Compound & Space group & Case & Method & Result & measured \\
\hline
HfWTi2O8 & Pmm2 & V substituting for Ti (site 1 of 2), 1 in 4 & PBEsol & a 3.923 angstrom; lattice parameter b 6.192 angstrom; unit cell dimension c 8.907 angstrom; doped-site bond distance d$_{avg}$, averaged over the 5 nearest neighbours 1.926 angstrom; ΔV$_{atom}$/V$_{atom}$ 4.405 % & - \\
cubic ZnTe & - & B at the Zn position, 1 in 16 & PBE & a 6.133 angstrom; doped-site bond distance d$_{avg}$, averaged over the 4 nearest neighbours 2.362 angstrom; ΔV$_{atom}$/V$_{atom}$ -1.429 % & - \\
HZO & P-4m2 & F incorporated on the O sublattice (F$_\text{O}$) (next to 2 Hf), site fraction 1/16 & PBE & a 3.626 angstrom; unit cell dimension c 5.251 angstrom; doped-site bond distance d$_{avg}$, averaged over the 2 nearest neighbours 2.143 angstrom; ΔV$_{atom}$/V$_{atom}$ 0.572 % & - \\
Al$_{4}$CuPt & R-3m & Sn incorporated on the Al sublattice (Sn$_\text{Al}$) (10-fold site), site fraction 1/16 & PBEsol & a 4.135 angstrom; unit cell dimension c 20.29 angstrom; doped-site bond distance d$_{avg}$, averaged over the 10 nearest neighbours 2.814 angstrom; ΔV$_{atom}$/V$_{atom}$ 1.865 % & - \\
In2AlGaSSe3 & P3m1 & Fe substituting for Al, 1 in 4 & PBE+D3(BJ) & a 3.858 angstrom; unit cell dimension c 15.99 angstrom; doped-site bond distance d$_{avg}$, averaged over the 4 nearest neighbours 2.390 angstrom; ΔV$_{atom}$/V$_{atom}$ -1.093 % & - \\
K6Si2O7 & P21/c & - & r2SCAN & a 6.436 angstrom; lattice parameter b 8.871 angstrom; unit cell dimension c 10.85 angstrom; angle between the a and c axes of the conventional cell 124.9 degrees & - \\
Y2CH2 & P-3m1 & - & r2SCAN & a 3.665 angstrom; unit cell dimension c 6.001 angstrom & a = 3.656, c = 5.997 Å (diffraction) \\
AlBGaInSb$_{4}$ & Cm & - & r2SCAN & a 15.96 angstrom; lattice parameter b 4.240 angstrom; unit cell dimension c 7.370 angstrom & - \\
BaF$_{6}$GaLi & P312 & - & PBE & a 5.325 angstrom; unit cell dimension c 5.591 angstrom & - \\
Pb$_{3}$Se$_{2}$SnTe$_{2}$ & C2/m & - & PBEsol & a 14.66 angstrom; lattice parameter b 4.407 angstrom; unit cell dimension c 7.599 angstrom; calculated density 7.918 g/cm3; average nearest-neighbor distance 3.067 angstrom; angle between the a and c axes of the conventional cell 99.87 degrees & - \\
N$_{5}$Sc$_{4}$Y & R-3m & - & PBEsol & a 3.214 angstrom; unit cell dimension c 39.38 angstrom & - \\
InN$_{4}$Sc$_{3}$ & Cmmm & O incorporated on the N sublattice (O$_\text{N}$) (next to 2 In and 4 Sc), site fraction 1/16 & LDA & a 6.302 angstrom; lattice parameter b 8.951 angstrom; unit cell dimension c 3.171 angstrom; doped-site bond distance d$_{avg}$, averaged over the 6 nearest neighbours 2.283 angstrom; ΔV$_{atom}$/V$_{atom}$ -0.264 % & - \\
Ga$_{2}$In$_{2}$K & I4/mmm & - & r2SCAN & a 4.654 angstrom; unit cell dimension c 11.67 angstrom & - \\
PbB2GeO6 & R-3 & Bi substituting for Pb, 1 in 4 & PBE & a 4.829 angstrom; unit cell dimension c 17.07 angstrom; doped-site bond distance d$_{avg}$, averaged over the 6 nearest neighbours 2.582 angstrom; ΔV$_{atom}$/V$_{atom}$ 0.475 % & - \\
GeN$_{8}$Si$_{5}$ & Pm & C incorporated on the N sublattice (C$_\text{N}$) (site 3 of 8), site fraction 1/16 & PBE & a 7.752 angstrom; lattice parameter b 2.976 angstrom; unit cell dimension c 7.744 angstrom; doped-site bond distance d$_{avg}$, averaged over the 3 nearest neighbours 1.833 angstrom; ΔV$_{atom}$/V$_{atom}$ 1.260 % & - \\
O$_{6}$Sr$_{2}$TiZr & I4/m & - & PBEsol & a 5.615 angstrom; unit cell dimension c 8.078 angstrom; calculated density 5.351 g/cm3; average nearest-neighbor distance 2.100 angstrom; minimum atomic pair distance r$_{min}$ 1.962 angstrom & - \\
selenium & P3$_{1}$21 & - & PBEsol & a 4.037 angstrom; unit cell dimension c 5.123 angstrom & a = 4.35, c = 4.95 Å (286 K) \\
MnP-type nickel germanide & - & - & PBEsol & a 5.325 angstrom; lattice parameter b 3.435 angstrom; unit cell dimension c 5.738 angstrom; calculated density 8.310 g/cm3; average nearest-neighbor distance 2.324 angstrom; minimum atomic pair distance r$_{min}$ 2.324 angstrom & a = 5.381, b = 3.428, c = 5.811 Å (on the paper's own axes) \\
BaHf$_{2}$O$_{6}$Sr & Cmcm & - & r2SCAN & a 8.237 angstrom; lattice parameter b 8.285 angstrom; unit cell dimension c 8.232 angstrom; calculated density 8.015 g/cm3; average nearest-neighbor distance 2.207 angstrom; mean nearest-neighbour (NN) distance of hafnium for a coordination number of 6 2.076 angstrom & - \\
hafnium titanate & P2$_{1}$/m & - & PBE & a 6.036 angstrom; lattice parameter b 3.632 angstrom; unit cell dimension c 6.983 angstrom; calculated density 6.798 g/cm3; average nearest-neighbor distance 1.914 angstrom; angle between the a and c axes of the conventional cell 112.1 degrees & HfTiO4 (Pbcn): density = 7.21 g/cm³ \\
GeO$_{4}$Ti & I4$_{1}$/a & - & PBEsol & a 4.699 angstrom; unit cell dimension c 10.21 angstrom & - \\
Mo$_{4}$S$_{2}$Se$_{5}$Te & P3m1 & Cl incorporated on the Se sublattice (Cl$_\text{Se}$) (site 4 of 5), 20% Cl doping & PBE+D3(BJ) & a 3.254 angstrom; unit cell dimension c 25.44 angstrom; doped-site bond distance d$_{avg}$, averaged over the 3 nearest neighbours 2.579 angstrom; ΔV$_{atom}$/V$_{atom}$ -0.325 % & - \\
NiPtSi$_{2}$ & P4mm & Fe incorporated on the Pt sublattice (Fe$_\text{Pt}$), site fraction 1/8 & r2SCAN & a 3.262 angstrom; unit cell dimension c 4.817 angstrom; doped-site bond distance d$_{avg}$, averaged over the 6 nearest neighbours 2.333 angstrom; ΔV$_{atom}$/V$_{atom}$ -1.962 % & - \\
RuPtAuCu & Pmm2 & - & PBE & a 2.768 angstrom; lattice parameter b 3.853 angstrom; unit cell dimension c 5.623 angstrom; calculated density 15.42 g/cm3; average nearest-neighbor distance 2.685 angstrom; minimum atomic pair distance r$_{min}$ 2.670 angstrom & - \\